## Sr2NiMoO6 (I4/m), N substituting for O (4-fold site), 8.33% N
mBJ results
theoretical largest gap near EF: 0.523 eV
theoretical E_LUMO − E_HOMO: 0.000 eV
experiment: Sr2NiMoO6 (I4/m): band gap 2.1 eV (nanostructure, optical absorption)